Within AM05, tetragonal HgLiCsTe₂ [I4̄m2, No. 119] is found to have an average volume per atom of 33 Å³ per atom.
hexagonal AuYSi [P6₃/mmc, No. 194] (fixed YCuSi cell) was studied in DFT-r2SCAN, where its elastic tensor component C33 equals 157.6 GPa, its elastic tensor component C44 equals 75.63 GPa, its Poisson's ratio (Hill) equals 0.314, its polycrystalline longitudinal sound velocity equals 5.251 km s⁻¹, its polycrystalline transverse sound velocity equals 2.732 km s⁻¹ and its Debye temperature ΘD from the average sound velocity equals 343.5 K.
Within DFT-r2SCAN, cubic CoFe₄Hf [F4̄3m, No. 216] is found to have a formation enthalpy of -0.1 eV/atom.
rhombohedral GaCdSbS [R3m, No. 160] (biaxially strained by +1.5% in the (112̄0) plane) was studied in DFT-PBEsol, where its average volume per atom equals 27 Å³ per atom.
Y5Si2O12 [C2/m] was studied in SevenNet-0 (machine-learned potential), where its average volume per atom equals 13 Å³ per atom.
trigonal Cd₃MgSeTe₃ [P3m1, No. 156] was studied in DFT (LDA), where its electron effective mass equals 0.08 m0.
Within mBEEF, trigonal AuAgCe₂Si₂ [P3m1, No. 156] (ε_[11̄00] = -3%, uniaxial) (remark: doubtful: the cells may be in different spin or electronic states, so their differences needn't come from the stated change) is found to have an average DOS within approximately ±0.2 eV of the Fermi level of 0.930 states/eV per atom, a degree of spin polarisation around EF of 84.68 % and a maximum local spin moment of 0.947 μB.
cubic ZnBaNaSb [F4̄3m, No. 216] was studied in PET-OMat-S+D3(BJ) (machine-learned potential), where its formation enthalpy equals -0.5 eV/atom.
tetragonal In₂Lu₂La₂O [I4/mmm, No. 139] was studied in DFT-r2SCAN, where its formation enthalpy equals -1.3 eV/atom.
rhombohedral ZnCuPdSr [R3m, No. 160] (fixed SrNiCuZn cell) was studied in DFT-r2SCAN, where its calculated energy gap equals 0.0 eV.
cubic AlN [F4̄3m, No. 216] (pressurized to 9 GPa) was studied in DFT (LDA), where its average volume per atom equals 10 Å³ per atom. Measurements on AlN (P63mc) at ambient pressure find a volume of 10.43 Å³/atom (diffraction).
SrP2PtO6 [R-3m] was studied in DFT-PBEsol (remark: doubtful: two programs disagree under PBEsol), where its median photon energy hν for optical transitions equals 6.470 eV.